DFT results

PBEsol gives Al3P2As in P3m1 a bulk modulus K of 82 GPa.

PBE gives the (010) surface of C54 TiGe$_2$ (10.8 Å film) a surface energy σ of 1.3 J m-2.

PBEsol predicts that Nb substituting for Zr in ZrSe2 in P21/c (25% Nb) (remark: doubtful: the moment doesn't fit the electron count, so bands are partly filled on this k-mesh) has a calculated E$_{LUMO}$ − E$_{HOMO}$ of 0.000 eV.

MS2 predicts that zinc-site gallium (GaZn) (next to 4 S) in rhombohedral ordered Mg$_{0.25}$Zn$_{0.75}$S$_{0.75}$Se$_{0.25}$ in R3m, #160 (1 in 12) (remark: doubtful: the moment doesn't fit the electron count, so bands are partly filled on this k-mesh) has a net spin magnetization integrated over the cell of 0.631 μ_B and a largest on-site spin moment of 0.189 μ_B.

PBE predicts that the (110) surface of cubic NbC in F-43m, #216 (10.3 Å film) has a density of states N(E) averaged over approximately E$_F$ ± 0.2 eV of 0.470 states/eV per atom.

PBE+D3(BJ) predicts that a 2D form of monoclinic ordered In$_{0.5}$Ga$_{0.5}$Se in Cm, #8 (1 layer) has an energy of cleavage of 0.3 J m-2.

PBE+D3(BJ) predicts that a neutral sulfur-on-tungsten antisite (SW) in rhombohedral WNbS$_4$ in R3m, #160 (24-atom cell, from the pure elements) has an energy of formation of 5.8 eV.

PBEsol gives Ru substituting for Co (site 2 of 3) in Co3Cu2 in P-3m1 (16.7% Ru) a lattice parameter a of 2.521 Å, a cell length c of 20.22 Å, an average distance from the dopant site to its 12 nearest neighbors of 2.517 Å and a lattice volume change on a per-atom basis of 3.758 %.

PBEsol predicts that the (100) surface of La2Si3N4O3 in P-421m (7.8 Å film) has a mean distance to the closest neighbouring atom of 1.754 Å, a slab thickness between the outermost nuclei of 6.403 Å and a shortest interatomic contact of 1.582 Å.

rev-vdW-DF2 gives a sheet of 2H-WS2 in P63/mmc (4 layers) an EA of 4.3 eV. Experimentally, WS2 (R3m) has an electron affinity of 3.62 eV (film, 1 layer, inverse photoemission with UPS).

PET-OMat-S (machine-learned potential) predicts that the (11-20) surface of hexagonal Cr$_2$SbTe in P-6m2, #187 (6.0 Å film) has a surface energy σ of 0.7 J m-2.

HSE06@PBE gives the (11-20) surface of trigonal Mg$_3$P$_2$ in P-3m1, #164 (10.3 Å film) a calculated bandgap of 1.5 eV. In the lab, bulk Mg3P2 (Ia-3) shows a band gap of 1.6 eV (approximate value).

LDA predicts that the (100) surface of orthorhombic CoTiSi in Pnma, #62 (12.1 Å film) has a work function of 4.9 eV.

PW91 predicts that a (100)-cut slab of FeLaSi (about 8 Å thick (on the ordered crystal's own axes)) has a calculated bandgap of 0.0 eV.

PET-OMat-S (machine-learned potential) gives the (11-20) surface of trigonal PbSiC$_2$ in P3m1, #156 (5.1 Å film) a surface energy σ of 1.0 J m-2.

r2SCAN gives the (11-20) surface of rhombohedral In$_2$NP in R3m, #160 (3.8 Å film) (remark: doubtful: it includes the strain energy of another functional's geometry) a surface energy σ of 0.5 J m-2.

PET-OMAD-S (machine-learned potential) predicts that monoclinic MoWTaP$_3$ in Cm, #8 has a Hill-averaged shear modulus G$_H$ of 115.5 GPa, a Hill Young's modulus E$_H$ of 294.4 GPa and a polycrystalline Poisson's ratio ν (Hill average) of 0.275.

PBEsol predicts that the (10-10) surface of 4H-SiC (5.3 Å film, hydrogen-capped) has an IP of 5.1 eV.

PBE+D3(BJ) predicts that a 2D form of monoclinic ordered Sb$_2$Se$_{1.5}$Te$_{1.5}$ in C2/m, #12 (1 layer) has an EA of 4.5 eV.

LDA gives a neutral Ta vacancy (site 2 of 2) in Ta3NbC4 in P4/mmm (32-atom cell, from the pure elements) (remark: doubtful: it includes the strain energy of another functional's geometry) an energy of formation of 5.0 eV.

LDA gives Ga substituting for Al (next to 9 Al and 3 Cu) in CuAl3 in P-3m1 (1 in 27) a density of states N(E) averaged over approximately E$_F$ ± 0.4 eV of 0.312 states/eV per atom.

LDA predicts that the (001) surface of cubic Fe in Fm-3m, #225 (18.7 Å film) (remark: doubtful) has a density of states N(E) averaged over approximately E$_F$ ± 0.2 eV of 1.776 states/eV per atom.

r2SCAN gives the (110) surface of tetragonal TaTe$_4$ in P4/mcc, #124 (18.4 Å film) a mean distance to the closest neighbouring atom of 2.855 Å, a slab thickness between the outermost nuclei of 18.07 Å and a shortest interatomic contact of 2.743 Å.

PET-OMat-S (machine-learned potential) gives a neutral hydrogen interstitial (H$_\text{i}$) in rock-salt TlBr (32-atom cell, Br-rich) an energy of formation of 1.8 eV.

PW91 predicts that the (110) surface of tetragonal CrSi$_2$ in I4/mmm, #139 (10.9 Å film) (remark: doubtful) has a density of states N(E) averaged over approximately E$_F$ ± 0.2 eV of 0.616 states/eV per atom.

r2SCAN+rVV10 predicts that BAs in P63/mmc has a volume of 18 Å³/atom. In experiments on BAs (F-43m), the volume is 13.63 Å³/atom (diffraction).

r2SCAN predicts that a 2D form of Sn$_2$ZrS$_6$ has a lattice parameter a of 3.672 Å, a b lattice parameter of 19.21 Å and a geometric thickness (center to center of the outermost atoms) of 2.942 Å.

LDA gives beta-Ge3N4 in P63/m a calculated bandgap of 2.1 eV.

LDA predicts that a sheet of Ge2SSe in P21/m (4 layers) has an IP of 5.0 eV. In experiments on Ge2SSe (alloy, Pnma), the ionisation energy is 5.6 eV (XPS).

r2SCAN predicts that Cl substituting for O (4-fold site) in KNaTa2O6 in P4/mmm (1 in 24) has a calculated widest DOS gap near the Fermi level E$_F$ of 2.781 eV and a calculated E$_{LUMO}$ − E$_{HOMO}$ of 0.000 eV.

HSE06@PBE gives CsCl-type CsBr in Pm-3m a calculated bandgap of 5.7 eV. Experimentally, it has a band gap of 7.3 eV.

PBE predicts that selenium-site chlorine (ClSe) (next to 1 Hf and 2 Ta) in a sheet of TaHfSe$_4$ (12.5% Cl) has a geometric thickness (center to center of the outermost atoms) of 3.482 Å, an average distance from the dopant site to its 3 nearest neighbors of 2.695 Å and a ΔA$_{atom}$/A$_{atom}$ of 0.513 %.